Computed values

Compound & Space group & Case & experiment & Method & Remark & Result \\
\hline
Co4CuMnSn2 & P4/mmm, No. 123 & (1,1) superlattice & - & DFT-PBEsol & - & bulk modulus 184 GPa \\
zirconium niobium nitride ZrNb$_2$N & P4/nmm, tetragonal & - & - & DFT-PBEsol & - & volume 15 Å³/atom \\
T-yttrium tantalate & I4$_1$/a, tetragonal & - & YTaO4 (phase not stated): optical gap = 5.2 eV (luminescence excitation spectrum) & DFT (LDA) & - & calculated band gap 4.2 eV \\
CdBr$_2$ (cadmium bromide) & - & ultrathin sheet, two layers, turned 180°, Br over Br & - & r2SCAN+D3(BJ) & - & ionization potential 7.6 eV \\
lanthanum aluminum selenide LaAlSe$_2$ & Pm, monoclinic & - & - & DFT-PBEsol & - & shear modulus (Hill average) 40.67 GPa; Young's modulus (Hill average) 101.1 GPa; highest zone-centre vibration of the computed cell 319.4 cm⁻¹; Poisson's ratio (Hill average) 0.243; longitudinal speed of sound in a polycrystal 4.607 km/s; transverse speed of sound in a polycrystal 2.685 km/s \\
cesium lanthanum cadmium sulfide CsLaCdS$_3$ & Cmcm, orthorhombic & - & - & DFT-r2SCAN & - & formation energy -1.7 eV/atom \\
BaSrMgZnN & Pmmm, orthorhombic & 3 + 3 superlattice & - & DFT-PBEsol & - & calculated band gap 0.0 eV \\
rock-salt strontium oxide & Fm-3m, cubic & - & formation enthalpy = -592 kJ/mol, or -3.068 eV/atom (NaCl type, 298 K) & DFT-HSE06 & - & formation energy -2.8 eV/atom \\
silver lead sulfide Ag$_2$PbS$_3$ & Cmc2$_1$, orthorhombic & - & - & DFT-r2SCAN & - & volume 25 Å³/atom \\
SnPbMg$_2$Se$_2$Te$_2$ & P3m1, trigonal & 1 + 1 superlattice & - & DFT-HSE06 & - & formation energy -0.8 eV/atom \\
Zr2Ti2TeSSe6 & Pm & 2 + 2 superlattice & - & r2SCAN+D3(BJ) & - & volume 24 Å³/atom \\
Ta-Nb-Cr-Co compound TaNbCr$_3$Co & P2/m, monoclinic & 1 + 1 superlattice & - & DFT (LDA) & doubtful: it includes the strain energy of another functional's geometry & formation energy -0.1 eV/atom \\
Co-Cu-Al compound Co$_2$CuAl$_3$ & Cmmm, orthorhombic & - & - & DFT-PBEsol & - & formation energy -0.5 eV/atom \\
Sc-Au-Cd compound Sc$_2$AuCd & P4/mmm, tetragonal & - & - & DFT-HSE06 & - & volume 21 Å³/atom \\
ordered ZrNbAl$_{0.5}$Ga$_{0.5}$ & P4mm, tetragonal & 1 + 1 superlattice & - & DFT-r2SCAN & - & reflectance at 589 nm 48.18 %; refractive index at 589 nm 2.983; extinction coefficient at 589 nm 2.676; refractive index at 193 nm 1.755; extinction coefficient at 193 nm 1.771 \\
NaLiSc2S4 & P3m1 & 1 + 1 superlattice & - & vdW-DF2 & - & onset of strong absorption (10 per μm) 2.397 eV; reflectance at 589 nm 27.89 %; refractive index at 589 nm 3.238; extinction coefficient at 589 nm 0.010; refractive index at 193 nm 1.297; extinction coefficient at 193 nm 1.099 \\
cesium barium antimonide CsBaSb & P6$_3$/mmc, hexagonal & - & - & LMBJ & - & electron effective mass 0.34 m_e \\
Mn-Fe-Pt-Ni compound MnFePt$_2$Ni$_4$ & P-4m2, tetragonal & 1 + 1 superlattice & - & SevenNet-0 (machine-learned potential) & - & volume 13 Å³/atom \\
strontium nickel ruthenium germanide SrNiRuGe$_2$ & I-4m2, tetragonal & - & - & DFT (LDA) & doubtful: it includes the strain energy of another functional's geometry & formation energy -0.5 eV/atom \\
Zr2MnZn & P4/mmm & - & - & DFT-PBEsol & - & reflectance at 589 nm 55.60 %; refractive index at 589 nm 3.800; extinction coefficient at 589 nm 3.346; refractive index at 193 nm 1.139; extinction coefficient at 193 nm 2.244 \\
ordered Ta$_{0.5}$Nb$_{0.5}$MnNi$_2$ & P4/mmm, tetragonal & 1 + 1 superlattice & - & rSCAN & - & formation energy -0.2 eV/atom \\
Nb-V-Pt compound Nb$_2$V$_2$Pt & P2/c, monoclinic & 2 + 2 superlattice & - & DFT-r2SCAN & - & volume 16 Å³/atom \\
ordered Ba$_{0.5}$Sr$_{0.5}$NiS$_3$ & P-6m2, hexagonal & 1 + 1 superlattice & - & MACE-MPA-0 (machine-learned potential) & - & volume 21 Å³/atom \\
Mn2Fe4SnSi & P4/mmm & 1 + 1 superlattice & - & PBEsol+SOC & - & density of states within about 0.4 eV of the Fermi level 0.890 states/eV per atom; largest spin moment on one atom 2.914 μB; largest orbital moment on one atom, in size 0.023 μB \\
Ir-Ga compound IrGa$_2$ & C2/m, monoclinic & - & - & vdW-DF-C09 & - & density of states within about 0.4 eV of the Fermi level 0.268 states/eV per atom \\
ordered HfRuSi$_{0.5}$Ge$_{0.5}$ & P-6m2, hexagonal & 1 + 1 superlattice & - & DFT-r2SCAN & - & density 11.26 g/cm³; mean distance to the nearest neighbour 2.602 Å; lattice constant a 4.248 Å; lattice constant c 6.230 Å; mean distance from Ge to its 3 nearest neighbours 2.453 Å; mean distance from Si to its 3 nearest neighbours 2.453 Å \\
ordered Hf$_{0.5}$Zr$_{0.5}$B$_2$ & P6/mmm, hexagonal & 1 + 1 superlattice & - & DFT (LDA) & - & formation energy -1.2 eV/atom \\
NbSe (niobium monoselenide) & P-6m2, hexagonal & - & - & SOGGA & - & volume 17 Å³/atom \\
Lu-Ni-Al compound LuNiAl$_2$ & Cmcm, orthorhombic & - & - & MACE-MPA-0 (machine-learned potential) & - & volume 17 Å³/atom \\
delafossite copper aluminum oxide & R-3m, rhombohedral & - & density = 5.104 g/cm³ (rhombohedral, X-ray), a = 2.857, c = 16.939 Å (delafossite) & DFT-HSE06 & - & density 5.108 g/cm³; mean distance to the nearest neighbour 1.873 Å; lattice constant a 2.855 Å; lattice constant c 16.93 Å; mean distance from Al to its 6 nearest neighbours 1.908 Å \\
RuN2 & Pnnm & - & bulk modulus = 330 GPa (equation of state) & PET-OMat-S (machine-learned potential) & - & bulk modulus 272 GPa \\
D023 ZrAl3 & I4/mmm & - & formation enthalpy = -206 kJ/mol (at 298 K, by solution calorimetry) & DFT-PBEsol & - & formation energy -0.5 eV/atom \\